First-principles data

crystal & symmetry & theory & result & expt. \\
\hline
FeP$_{3}$N$_{6}$ & No. 5 & r2SCAN+rVV10 & magnetic moment 0.00 μB/atom & - \\
BaHgGe$_{2}$O$_{6}$ & No. 1 & DFT (r2SCAN) & density 6.35 g/cm³; energy above competing phases 47 meV/atom; cohesive energy 4.58 eV/atom & - \\
Sc$_{3}$Co$_{4}$Pd$_{2}$In$_{3}$ & No. 164 & DFT (r2SCAN) & formation energy -0.45 eV/atom & - \\
CmCo$_{2}$ & No. 141 & DFT (r2SCAN) & bulk modulus 105 GPa & - \\
Al$_{2}$NbVTe$_{6}$ & No. 12 & r2SCAN+rVV10 & calculated band gap 0.00 eV & - \\
InC & No. 27 & r2SCAN+rVV10 & magnetic moment 0.00 μB/atom & - \\
Hg$_{3}$AsSe$_{4}$I & No. 186 & r2SCAN+rVV10 & shear modulus 14 GPa; Young's modulus 36 GPa & - \\
RbFe3Mo2O11 & P321 & r2SCAN+U & bulk modulus 38 GPa & - \\
V$_{3}$Fe$_{8}$Ni$_{12}$B$_{6}$ & No. 225 & DFT (r2SCAN) & formation energy -0.23 eV/atom & - \\
Ca2CuO3 & Immm & G0W0@HSE06 & least direct gap within one spin by G0W0 from HSE06 4.45 eV; splitting of the conduction edge between the spins by G0W0 from HSE06 0.00 eV; band gap by G0W0 from HSE06 3.97 eV; splitting of the valence edge between the spins by G0W0 from HSE06 0.00 eV & band gap 1.7 eV (electron spectroscopy) \\
Ta4Ge & C2 & DFT (r2SCAN) & formation energy -0.18 eV/atom & - \\
NiAs-type RhBi & - & DFT (r2SCAN) & formation energy -0.19 eV/atom & - \\
FeWN$_{2}$ & No. 194 & DFT (r2SCAN) & calculated band gap 0.00 eV & - \\
Ni$_{3}$TiO$_{5}$ & No. 194 & r2SCAN+U & density 4.97 g/cm³; energy above competing phases 341 meV/atom & - \\
CuNiO3 & R-3 & DFT (r2SCAN) & magnetic moment 0.20 μB/atom & - \\
Hf$_{3}$Cr$_{3}$Si$_{3}$H$_{2}$ & No. 59 & DFT (r2SCAN) & formation energy -0.51 eV/atom & - \\
ScIrZnGa & Pmn21 & DFT (r2SCAN) & volume 15.2 Å³/atom & - \\
MgMoCo & No. 129 & DFT (r2SCAN) & volume 15.8 Å³/atom & - \\
CuTiSbS$_{4}$ & No. 122 & r2SCAN+rVV10 & density 4.32 g/cm³; energy above competing phases 33 meV/atom; cohesive energy 4.27 eV/atom & - \\
Ga$_{2}$Ge$_{7}$ & No. 36 & DFT (r2SCAN) & density 5.27 g/cm³; energy above competing phases 48 meV/atom; cohesive energy 3.60 eV/atom; states at Fermi level 0.24 per eV per atom & - \\
Al$_{5}$Sb$_{4}$P & No. 33 & r2SCAN+rVV10 & density 3.99 g/cm³; energy above competing phases 25 meV/atom; cohesive energy 3.66 eV/atom & - \\
Ta$_{3}$BC$_{2}$ & No. 63 & DFT (r2SCAN) & formation energy -0.75 eV/atom & - \\
ZrTi$_{2}$Co & No. 123 & DFT (r2SCAN) & density 6.15 g/cm³; energy above competing phases 65 meV/atom; cohesive energy 5.09 eV/atom; states at Fermi level 0.91 per eV per atom & - \\
alpha-bismuth trioxide & No. 14 & DFT (r2SCAN) & electronic permittivity by r2SCAN 5.92 & - \\